crystal & space group & system & theory & computed smallest direct gap [eV] & experimental value \\
\hline
monoclinic GeP & C2/m & - & HSE06@PBE & 0.795 & band gap = 0.9 eV \\
FeOCl-type HfNCl & - & - & optB88-vdW & 2.323 & HfNCl (R-3m): smallest direct gap = 4.0 eV (powder, optical spectroscopy) \\
tetragonal TlGaTe2 & I4/mcm & (101) surface plane, slab thickness = 5.3 Å & HSE06@PBE & 1.156 & - \\
berndtite (SnS2) & P-3m1 & two-dimensional crystal, thickness of 4 layers & hybrid DFT (HSE06) & 2.511 & bulk SnS2 (CdI2 type (C6), P-3m1): smallest direct gap = 2.88 eV (direct transition, optical absorption) \\
GeSiO4 & C2221 & - & HSE06@PBE & 5.943 & - \\
Janus PtSSe & P3m1 & two-dimensional crystal, thickness of 2 layers & DFT (LDA) & 0.835 & - \\
rhombohedral GeSb2Te4 & R3m & two-dimensional crystal, thickness 1 layer & DFT (LDA) & 0.544 & - \\
monoclinic In2Al2S5O & C2 & (100) surface plane, slab thickness = 4.5 Å & DFT-PBE & 1.060 & - \\